When the orthorhombic InAgSe2(010) surface (8.5 Å thin film) is calculated with HSEsol, the computed smallest direct gap is 1.873 eV. As measured, bulk InAgSe2 (I-42d) has a band gap of 1.2 eV (powder, optical band gap).

When a two-dimensional structure of GaTe (space group No. 166) (thickness of 2 layers) is calculated with HSE06+D3, the computed smallest direct gap is 1.899 eV. Experiment gives GaTe (P63/mmc) a smallest direct gap of 1.45 eV (film, optical transmission).

When the CuYSrSe3(010) surface (space group No. 11) (8.1 Å thin film) is calculated with HSE, the computed smallest direct gap is 2.652 eV.

We ran HISS on the (100) surface of KLiS (space group P4/nmm) (4.3 Å film) and found that its computed smallest direct gap is 3.032 eV.

When the Mg2C3(100) surface (space group No. 12) (9.3 Å thin film) is calculated with HSE, the computed smallest direct gap is 1.796 eV.

We ran HSE12s on the AlCdSbSe(11-20) surface (space group No. 160) (10.8 Å thin film) and found that its computed smallest direct gap is 1.891 eV.

When the Li2O(001) surface (space group No. 136) (9.2 Å thin film) is calculated with r²SCAN+D4, the computed smallest direct gap is 3.758 eV.

When the (010) surface of MgPb2S3 (space group Immm) (11.5 Å film) is calculated with r²SCAN, the computed smallest direct gap is 1.931 eV.

When the (110) surface of Ga3PAs2 (space group Cmc21) (11.6 Å film) is calculated with HSE, the computed smallest direct gap is 2.168 eV.

We ran HSE06@PBE on a film, in (001) orientation, of HgKSe (≈7-Å-thick layer with the outermost K substituted by Tl, indices in the ordered crystal's lattice basis) and found that its computed smallest direct gap is 0.953 eV.

We ran HSE on the Na3Fr2I5(010) surface (space group No. 12) (4.9 Å thin film) and found that its computed smallest direct gap is 4.495 eV.

When the Al2Se3(110) surface (space group No. 44) (14.5 Å thin film) is calculated with HSE03, the computed smallest direct gap is 2.952 eV. Experimentally, bulk Al2Se3 (wurtzite, P63mc) has a band gap of 3.1 eV (298 K).

When the PtCs2H4(100) surface (space group No. 136) (15.2 Å thin film) is calculated with HSE, the computed smallest direct gap is 3.978 eV.

We ran r²SCAN on the (111) surface of Sc2CrH6 (space group Fm-3m) (11.2 Å film) and found that its computed smallest direct gap is 0.947 eV.

When the InBP2(11-20) surface (space group No. 160) (9.1 Å thin film) is calculated with GGA-PBEsol, the computed smallest direct gap is 0.673 eV.

We ran r²SCAN on the (100) surface of InAlSe2 (space group P-1) (14.8 Å film) and found that its computed smallest direct gap is 1.569 eV.

When the (010) surface of Ag2CdSiS3Se (space group Cm) (3.9 Å film) is calculated with HSE, the computed smallest direct gap is 3.098 eV.

When the ZnCu2GeS2Se2(110) surface (space group No. 31) (10.0 Å thin film) is calculated with rSCAN, the computed smallest direct gap is 1.262 eV. When ZnCu2GeS2Se2 (alloy, I-4) is measured, the band gap is 1.69 eV (film, external quantum efficiency edge).

When SnMg3SrN4 (space group No. 8) is calculated with HSE, the computed smallest direct gap is 2.066 eV.

We ran HSE on the ZnCa5O6(010) surface (space group No. 12) (14.9 Å thin film) and found that its computed smallest direct gap is 3.106 eV.

We ran WC on the (010) surface of Ca2CdSb2 (space group Pnma) (9.2 Å film) and found that its computed smallest direct gap is 0.769 eV.

When Zn2Mg2S3Te (space group No. 8) is calculated with HSE, the computed smallest direct gap is 2.197 eV.

When the BiRhSe(001) surface (space group No. 198) (12.6 Å thin film) is calculated with vdW-DF-cx (remark: doubtful: the gap is so narrow that the bands may be crossed or inverted), the computed smallest direct gap is 0.197 eV.

We ran r²SCAN+rVV10 on the BiNiLa(110) surface (space group No. 216) (4.7 Å thin film) and found that its computed smallest direct gap is 0.691 eV.